Calculated properties

- NbZn (space group Fd-3m, cubic): DFT-r2SCAN volume 16 A^3/atom
- ordered Hg0.5Zn0.5GeAs2 (space group I-4, tetragonal): DFT-r2SCAN volume 24 A^3/atom
- LuInO3 (space group Pba2, orthorhombic), spin polarisation off: DFT-HSE06 volume 14 A^3/atom
- anhydrite (anhydrous calcium sulfate) (space group Cmcm, orthorhombic): DFT-r2SCAN volume 13 A^3/atom; vs experimental value: volume = 12.71 Å³/atom (diffraction)
- BaAu4Al4 (space group I4/m, tetragonal): DFT-r2SCAN volume 21 A^3/atom
- MnCoAl5 (space group Cmcm, orthorhombic): DFT-r2SCAN volume 14 A^3/atom
- InGeTe3 (space group P-31m, trigonal): HSE06+D3 volume 30 A^3/atom
- Cs2Te3 (space group Cmc21): r2SCAN+rVV10 volume 45 A^3/atom
- NdIO5 (space group C2/c, monoclinic): DFT-r2SCAN volume 15 A^3/atom
- La3IrSn (space group Pnma, orthorhombic): DFT-r2SCAN volume 31 A^3/atom
- LiSb3O4I2 (space group Amm2, orthorhombic): r2SCAN+rVV10 volume 19 A^3/atom
- MnP4O11 (space group P-1, triclinic): r2SCAN+U volume 13 A^3/atom; vs experimental value: volume = 12.91 Å³/atom (diffraction)
- Cr11Si24As (space group F222, orthorhombic): r2SCANh volume 12 A^3/atom
- ZrTiMo (space group Imma, orthorhombic): DFT-r2SCAN volume 19 A^3/atom
- V2SnC MAX phase: DFT-r2SCAN volume 14 A^3/atom
- Ir2In5 (space group P6_3/mmc, hexagonal): DFT-r2SCAN volume 20 A^3/atom
- Fe3Sn4 (space group C2/m, monoclinic): DFT-r2SCAN volume 19 A^3/atom
- Ce3Pt3Sb4 (space group I-43d): r2SCAN+rVV10 volume 23 A^3/atom
- Nd2Co2Ga (space group Immm, orthorhombic): DFT-r2SCAN volume 20 A^3/atom
- BaPtIn6 (space group P4/mmm, tetragonal): r2SCAN+rVV10 volume 26 A^3/atom
- YAl7N8 (space group Cm, monoclinic): DFT-r2SCAN volume 11 A^3/atom
- FeTaTe3 (space group P2_1/m, monoclinic): r2SCAN+rVV10 volume 27 A^3/atom; vs experimental value: FeTaTe3 (P21): volume = 25.28 Å³/atom (diffraction)
- Ta2Nb3C4 (space group C2/m): DFT-PBEsol volume 12 A^3/atom
- Mg2Sn3O8 (space group P6_3mc, hexagonal): DFT-r2SCAN volume 12 A^3/atom
- Cs2WSe4 (space group Pnma, orthorhombic): r2SCAN+rVV10 volume 36 A^3/atom
- Sr5Rh14B10 (space group Fmmm, orthorhombic): DFT-r2SCAN volume 14 A^3/atom; vs experimental value: volume = 13.74 Å³/atom (diffraction)
- Ce3Zn4Si4 (space group Immm, orthorhombic): DFT-r2SCAN volume 20 A^3/atom
- strontium zirconium trioxide (space group Cmcm, orthorhombic): DFT-HSE06 volume 14 A^3/atom; vs experimental value: SrZrO3 (Pnma): volume = 13.79 Å³/atom (diffraction)
- Ti3Pd12Cd (space group P4/mmm, tetragonal): DFT-r2SCAN volume 15 A^3/atom
- Tl2HfS3 (space group P2_1/m, monoclinic): DFT-HSE06 volume 27 A^3/atom
- NbTe3 (space group P2_1/m, monoclinic): rev-vdW-DF2 volume 27 A^3/atom
- Zr4N5 (space group C2/m, monoclinic): OFR2 volume 13 A^3/atom